{"formula": "Al2LuTiO6", "sg": "P4/mmm", "xc": "DFT (PBE)", "volume [Å³/atom]": 9.7}
{"formula": "SnPt2ZrS8", "sg": "P2", "xc": "rev-vdW-DF2", "volume [Å³/atom]": 21.1}
{"formula": "YSc2InN4", "sg": "I-4m2", "case": "-0.75% biaxial strain in the (001) plane", "xc": "DFT (PBEsol)", "volume [Å³/atom]": 12.2}
{"formula": "ordered Cd0.5Hg0.5S", "sg": "Cm", "case": "+1% uniaxial strain parallel to [100]", "xc": "PET-MAD-S 1.6 (machine-learned potential)", "volume [Å³/atom]": 25.8}
{"formula": "TaLi2SbO6", "sg": "R3", "case": "pressure: 9 GPa", "xc": "vdW-DF-cx", "volume [Å³/atom]": 10.1}
{"formula": "TiO2 (titania)", "sg": "P3_121", "case": "+1% uniaxial strain parallel to [0001]", "xc": "Buckingham (force field)", "volume [Å³/atom]": 21.4, "expt.": "unstrained TiO2 (P42/mnm): volume 10.38 Å³/atom (diffraction)"}
{"formula": "ZrHf2Sr3O9", "sg": "P4/mmm", "case": "under biaxial strain of +1.5% in the (001) plane", "xc": "r2SCAN meta-GGA", "volume [Å³/atom]": 14.3}
{"formula": "ordered W0.25Mo0.75Te2", "sg": "Imm2", "xc": "optB88-vdW", "volume [Å³/atom]": 27.3}
{"formula": "PdCo6", "sg": "C2/m", "case": "under biaxial strain of +2.4% in the (001) plane", "xc": "MEAM (force field)", "volume [Å³/atom]": 12.1}
{"formula": "hexagonal-diamond germanium", "xc": "DFT (PBE)", "volume [Å³/atom]": 24.0, "expt.": "Ge (Fd-3m): volume 22.64 Å³/atom (298 K, diffraction)"}
{"formula": "NiPtCo2", "sg": "Cmmm", "case": "-2.25% uniaxial strain parallel to [001]", "xc": "PET-OMat-S (machine-learned potential)", "volume [Å³/atom]": 12.1}
{"formula": "cubic potassium silicofluoride", "sg": "Fm-3m", "xc": "DFT-LDA", "volume [Å³/atom]": 13.1, "expt.": "volume 14.99 Å³/atom (diffraction)"}